Simulation summary

BaIn2O4 in Pnma by hybrid DFT (HSE06) -> calculated energy band gap 3.36 eV [observed: BaIn2O4 (monoclinic, P21/c): band gap 2.8 eV (powder, diffuse reflectance)]
Li2ZnF4 in P4122 by hybrid DFT (HSE06) -> calculated energy band gap 7.74 eV
Ca<sub>11</sub>(CN<sub>2</sub>)<sub>2</sub>N<sub>6</sub> in P4<sub>2</sub>/mnm, tetragonal by DFT (r2SCAN) -> shear modulus of elasticity 32 GPa, elastic modulus (E) 83 GPa
NaFeSnO<sub>4</sub> in Pmc2<sub>1</sub>, orthorhombic by hybrid DFT (HSE06) -> largest local moment 4.07 μB, saturation magnetisation μ_0M_s 0.74 T
(01-12)-oriented 3R-CuRhO<sub>2</sub> surface by DFT (r2SCAN) -> cation-site H<sub>2</sub>O adsorption energy -1.09 eV, cation-site NH<sub>3</sub> adsorption energy -1.54 eV, adsorption energy difference (H<sub>2</sub>O minus NH<sub>3</sub>) at a metal or metalloid cation site 0.45 eV
zinc-blende ZnTe by DFT (r2SCAN) -> bulk modulus 50 GPa [observed: bulk modulus 50.9 GPa]
Y16SiC7S8 in P-1, start: HSE06 by GW (G₀W₀@HSE06) -> calculated energy band gap 0.17 eV
ZnIn2SnAs4 in I-42m, As on Zn's site by a hydrogen-like model (on r2SCAN+rVV10's band mass) (remark: a hydrogen-like estimate) -> DD-RSH-CAM donor ionization energy 0.00 eV
naldrettite (Pd<sub>2</sub>Sb) by r2SCAN+rVV10 -> atomic volume 17.3 Å3/atom
BaPbSi<sub>2</sub>O<sub>6</sub> in P2<sub>1</sub>, monoclinic by hybrid DFT (HSE06) -> calculated energy band gap 4.89 eV
Ga<sub>3</sub>SiCN<sub>3</sub> in Pm, monoclinic, element: N by r2SCAN, initial state alone -> site-averaged N 1s BE (initial-state approximation) 394.98 eV, range of initial-state N 1s binding energies across sites 0.19 eV
(21-31)-oriented Ce<sub>2</sub>Mn<sub>3</sub>Cu<sub>9</sub>P<sub>7</sub> surface in P-6, hexagonal by RPBE -> energy of hydrogen adsorption with the revised Perdew–Burke–Ernzerhof (RPBE) functional -0.55 eV, energy of sulfur adsorption with the revised Perdew–Burke–Ernzerhof (RPBE) functional -2.00 eV, difference in energy of adsorption (H minus S) at the GGA-RPBE level 1.44 eV